DFT results

In experiments on Be2C (Fm-3m), the volume is 6.77 Å³/atom (diffraction). We ran DFT (r2SCAN) on antifluorite Be₂C and found that its atomic volume is 6.7 Å3/atom. We ran PBEsol+U on CmS₂ (space group Fm3̄m, no. 225) and found that its atomic volume is 23.2 Å3/atom. When Ba2PdCu3Ga4 (space group P-4m2) is calculated with DFT (PBEsol), the atomic volume is 20.0 Å3/atom. When Sc₂BiSbSe₆ (space group Cm, no. 8) is calculated with MACE-MPA-0+D3(BJ) (machine-learned potential), the atomic volume is 25.2 Å3/atom. When In₂AlAs₃ (space group P3̄m1, no. 164) is calculated with PET-OMAD-S (machine-learned potential), the atomic volume is 21.1 Å3/atom. When FeCo2Ge4 (space group C2/m) (+0.8% biaxial strain in the (001) plane) is calculated with DFT (PBEsol), the atomic volume is 14.3 Å3/atom. We ran DFT (r2SCAN) on SbAlO3 (space group R3m) and found that its atomic volume is 11.3 Å3/atom. We ran HSE12s on MnPdP (space group P-62m) (remark: not the ground state) and found that its atomic volume is 15.1 Å3/atom. We ran PET-OMat-S (machine-learned potential) on Ru₃Co₂Al₅ (space group R3̄m, no. 166) (at 12 GPa) and found that its atomic volume is 12.1 Å3/atom. We ran hybrid DFT (HSE06) on Ta3V2Mo4 (space group P-3m1) and found that its atomic volume is 15.6 Å3/atom. We ran DFT (PBEsol) on HfTaNb₂O₈ (space group C2/m, no. 12) and found that its atomic volume is 11.9 Å3/atom. We ran DFT (PBEsol) on Ti₂Ta₅ (space group R3̄m, no. 166) and found that its atomic volume is 17.3 Å3/atom.